Within revPBE, TiPdSi [No. 22] (on the lattice of TiGeSi) is found to have a density of states within about 0.2 eV of the Fermi level of 0.778 states/eV per atom.

Within GFN1-xTB (tight binding), TaMo3S5Se3 [No. 6] (+1.5% uniaxial strain along [001]) is found to have a density of states within about 0.4 eV of the Fermi level of 0.285 states/eV per atom, an energy relative to the unstrained cell of 1.024 meV/atom and a uniaxial stress, positive in tension of 1.172 GPa.

Within LDA, Sr4ICl7 [No. 6] (remark: doubtful) is found to have a hole mass (harmonic mean over directions) of 1.358 m_e.

In4PAs2Sb [No. 6] was studied in MACE-MPA-0 (machine-learned potential), where its lowest optical phonon at the zone centre (negative if imaginary) equals 42.56 cm⁻¹.

ZrTiH2 [Pmmm] (+3% uniaxial strain along [010], other dimensions held) was studied in r²SCAN, where its calculated band gap equals 0.00 eV.

BaGaGeH [No. 156] (+4.5% biaxial strain in the (11-20) plane, other dimensions held) was studied in PBE, where its lowest optical phonon at the zone centre (negative if imaginary) equals 76.61 cm⁻¹.

Within PBEsol, CrTiHfN3 [No. 107] (+6.75% shear strain between [110] and [001]) is found to have a net moment of 0.34 μB per atom.

HFeO2 [No. 31] was studied in SevenNet-l3i5 (machine-learned potential), where its volume equals 8.6 Å³ per atom. Measurements on HFeO2 (Cmc21) find a volume of 9.32 Å³/atom (diffraction).

cubic perovskite CsCdF3 [No. 221] was studied in PBEsol, where its volume equals 17.8 Å³ per atom.

InAl2BN4 [No. 156] was studied in LDA (remark: doubtful: it includes the strain energy of another functional's geometry), where its energy of formation equals -0.92 eV per atom.

Within r²SCAN, PdS2 [No. 61] (+1.6% biaxial strain in the (010) plane) is found to have a calculated band gap of 0.00 eV. Experimentally, unstrained PdS2 (Pbca) has a band gap of 0.7 eV.

Within PBE, Sb2CO [No. 187] (at 15 GPa) is found to have a density of states within about 0.2 eV of the Fermi level of 0.332 states/eV per atom and a mean Fermi velocity of 5.892 10⁵ m/s.